At the DFT-HSE06 level, cubic HfCu₄Zn intermetallic [F-43m] shows a calculated band gap of 0.00 eV.
According to AM05, orthorhombic MoW₂Al₆ intermetallic [C222] has a calculated band gap of 0.00 eV.
According to DFT-HSE06, tetragonal MgTl₂CdF₆ (magnesium thallium cadmium fluoride) [P4/mmm] (at 6 GPa) has a calculated band gap of 5.02 eV.
According to DFT-HSE06, rhombohedral Cs₃Rb₂AuSbP [R3m] has a calculated band gap of 1.53 eV.
According to DFT-PBEsol, Ga2Al3N5 [C2/m] has a calculated band gap of 2.36 eV. Measurements on Al0.6Ga0.4N (alloy, wurtzite, P63mc) find a band gap of 4.72 eV (film, 295 K, optical transmission).
According to DFT-HSE06, trigonal RbLiTiF₆ (rubidium lithium titanium fluoride) [P312] has a calculated band gap of 7.28 eV.
At the DFT-HSE06 level, MgPbSn2Se4 [P2/m] shows a calculated band gap of 0.17 eV.
At the HSE12 level, rhombohedral TlGaSeTe [R3m] shows a calculated band gap of 0.26 eV.
According to PBEsol+DMFT, tetragonal AgLiMnAsTe₄ [I-4] has a calculated band gap of 0.00 eV.
At the r²SCAN+rVV10 level, orthorhombic ordered HgS₀.₂₅Se₀.₇₅ [Pmm2] shows a calculated band gap of 0.00 eV.
According to DFT-r2SCAN, monoclinic Sc₅Ga₄ intermetallic [C2/m] has a calculated band gap of 0.00 eV.
According to revM11, tetragonal BeHgPbSe₄ (beryllium mercury lead selenide) [I-4] has a calculated band gap of 4.81 eV.
According to DFT-HSE06, zircon-type YbVO₄ (remark: 4f levels left out) has a calculated band gap of 4.54 eV. In experiments on it, the band gap is 3.79 eV (optical absorption).
At the DFT-HSE06 level, wurtzite BeTe shows a calculated band gap of 2.88 eV. In the lab, BeTe (F-43m) shows a band gap of 2.8 eV (indirect).
At the SOGGA11-X level, orthorhombic CCl₂F₃I [Cmce] (-1.2% uniaxial strain along [001]) shows a calculated band gap of 5.37 eV.
At the mBEEF level, Na2UO3 [C2/m] (remark: doubtful: the cell isn't fully relaxed) shows a calculated band gap of 0.00 eV.
According to GW (G0W0 from r²SCAN), rhombohedral CdSc₂SnO₆ (cadmium scandium tin oxide) [R3] (on the lattice of MgSc2SnO6) has a calculated band gap of 4.82 eV.
At the r²SCAN0 level, chalcopyrite CuInTe₂ (-2.25% uniaxial strain along [001], other dimensions held) shows a calculated band gap of 1.91 eV. As measured, unstrained CuInTe2 (chalcopyrite, I-42d) has a band gap of 0.95 eV (298 K).
At the DD-PBE0 level, monoclinic C₅H₁₃Cl₃N₂Zn [P2₁] shows a calculated band gap of 8.69 eV.
At the DD-r²SCANH level, orthorhombic CsPbBr3 [Pnma] (+2% uniaxial strain along [001]) shows a calculated band gap of 4.71 eV.
At the DFT-HSE06 level, monoclinic Pb₃SnTe₄ (lead tin telluride) [C2/m] (-0.5% biaxial strain in the (001) plane) shows a calculated band gap of 0.81 eV.
According to DFT-r2SCAN, monoclinic Al₃AsS₃ [Cm] has a calculated band gap of 1.86 eV.
According to DFT-HSE06, tetragonal Ba₂CaNAs [P4/mmm] has a calculated band gap of 0.28 eV.
According to DD-r²SCANH, trigonal Mg₂CdZnS₄ (magnesium cadmium zinc sulfide) [P3m1] has a calculated band gap of 3.69 eV.
According to DFT-r2SCAN, triclinic HfNb₃In₂ intermetallic [P1] (-3% biaxial strain in the (001) plane, other dimensions held) has a calculated band gap of 0.00 eV.
At the DFT-PBEsol level, hexagonal Li₃Sb (+1.2% biaxial strain in the (0001) plane) shows a calculated band gap of 0.46 eV. Measurements on Li3Sb (hexagonal, P63/mmc) find a band gap of 1.0 eV (n-type).
According to HISS+SOC, monoclinic Ge₂H₂Cl₄ [P2₁/c] (on the lattice of Si2H2Cl4) has a calculated band gap of 6.01 eV.
At the DFT-HSE06 level, monoclinic Ti₂Pt₂SiGe [P2₁/m] (at 8 GPa) shows a calculated band gap of 0.00 eV.
According to HSE03, ScPt2Ge [Cmcm] has a calculated band gap of 0.00 eV.
According to PBE0, monoclinic PtAgO₂ (platinum silver oxide) [P2/m] has a calculated band gap of 2.43 eV.
According to DFT-HSE06, AlB2-type VB₂ (on the lattice of MnB2) has a calculated band gap of 0.00 eV. Measurements on unstrained VB2 (P6/mmm) find a band gap of 0 eV (a metal, no gap).
According to evGW@r²SCAN, tetragonal Hf₂N₂O [I4/mmm] has a calculated band gap of 3.47 eV.